DFT (PBEsol) run on Y8Al(101) surface (I4/mmm), 8.7 Å slab finished: theoretical VBM–CBM gap = 0.00 eV
hybrid DFT (HSE06) run on BaSrCa2Pt (P4/mmm), neutral Ca_Ba, supercell size: 30 atoms, reference: pure elements (remark: doubtful: it includes the strain energy of another functional's geometry) finished: formation energy E_f = -0.08 eV
DFT (r2SCAN) run on ferroelectric orthorhombic zirconia, In_Zr, 1 out of 8 finished: substitutional energy = 8.12 eV
hybrid DFT (HSE06) run on Ti2Si(11-20) surface (P63/mmc), 8.8 Å slab (remark: doubtful) finished: E_vac − E_F = 4.30 eV
hybrid DFT (HSE06) run on MgCd3Zn2S6, (10-10) film, about 12 Å thick ({11-20} on the underlying hexagonal axes) finished: ionization potential (IP) = 6.86 eV
HISS run on UNiPt4 (F-43m) finished: near-Fermi-level density of states (DOS, window half-width ≈ 0.4 eV) = 0.818 states/eV per atom
DFT (PBEsol) run on MnFe7 (Cmmm) finished: total magnetic moment per atom = 1.94 Bohr magnetons per atom
hybrid DFT (HSE06) run on Ga4Al2PAs5 (R3) finished: theoretical largest energy gap near the Fermi level = 1.672 eV, theoretical HOMO-LUMO energy gap ΔE_HL = 1.672 eV
vdW-DF-cx run on calcium molybdate (C2/m), Bi_Ca (site 1 of 2), 1 out of 4 finished: total spin moment per cell = 1 μ_B, largest local spin magnetic moment μ_spin = 0.553 μ_B
DFT (PBEsol) run on BaBPO5 (P3121), N substituting for O (next to 1 B and 1 P), 1 in 15 finished: theoretical largest energy gap near the Fermi level = 4.840 eV, theoretical HOMO-LUMO energy gap ΔE_HL = 0.667 eV
PET-MAD-S 1.6 (machine-learned potential) run on molybdenum mononitride (P63/mmc), As_Mo (site 1 of 2), 1 out of 16 finished: substitutional energy = 3.09 eV
r²SCAN+D3(BJ)-ATM+SOC run on BaAu2Ga2 (I4/mmm) finished: V/N = 22.7 Å3/atom
MACE-MPA-0 (machine-learned potential) run on Rh2NiGe(110) surface (Fm-3m), 8.3 Å slab finished: surface energy = 1.57 J/m2
DFT (r2SCAN) run on InGa4P4As (Cm), Zn_Ga (site 3 of 4), 1 out of 12 finished: a = 13.08 angstrom, b-axis lattice constant = 3.926 angstrom, length of lattice vector c = 9.672 angstrom, mean dopant-site bond length (CN = 4) = 2.371 angstrom, ΔV_atom/V_atom = -0.251 %
DFT (r2SCAN) run on cadmium sulfide (P63mc), neutral V_S (site 1 of 2), 32-site supercell finished: mean radial displacement of the defect's first coordination shell (positive outward) = -0.324 angstrom, maximum host-atom displacement = 0.691 angstrom
hybrid DFT (HSE06) run on Ir4Cu(101) surface (I4/m), 12.8 Å slab finished: near-Fermi-level density of states (DOS, window half-width ≈ 0.2 eV) = 0.571 states/eV per atom
hybrid DFT (HSE06) run on Au2O3 (Fdd2) finished: V/N = 13.3 Å3/atom; vs experiment: volume = 12.95 Å³/atom (diffraction)
AM05 run on WMo2Se6, sheet finished: ionization potential (IP) = 5.40 eV
rMS-RPBEl run on VCr2Mn (F-43m), (110) surface, 8.0 Å film (remark: doubtful: the run may have ended in a false, metastable or unconverged electronic or spin state) finished: E_vac − E_F = 4.47 eV
PET-OMat-S (machine-learned potential) run on La2InGe(110) surface (Amm2), 9.4 Å slab finished: surface energy = 0.68 J/m2
MS-B86bl run on AuSn2Sb (R3m), neutral Sn_i, supercell size: 28 atoms, reference: pure elements (remark: doubtful: it includes the strain energy of another functional's geometry) finished: formation energy E_f = 0.33 eV
HSE06@PBE run on aluminum monoselenide, 2D form finished: theoretical VBM–CBM gap = 2.76 eV
DFT (r2SCAN) run on BeHg3S4 (Amm2) finished: effective mass of electrons = 0.10 m₀
B1WC run on SrCaYAgSe4 (P2/m) finished: V/N = 25.3 Å3/atom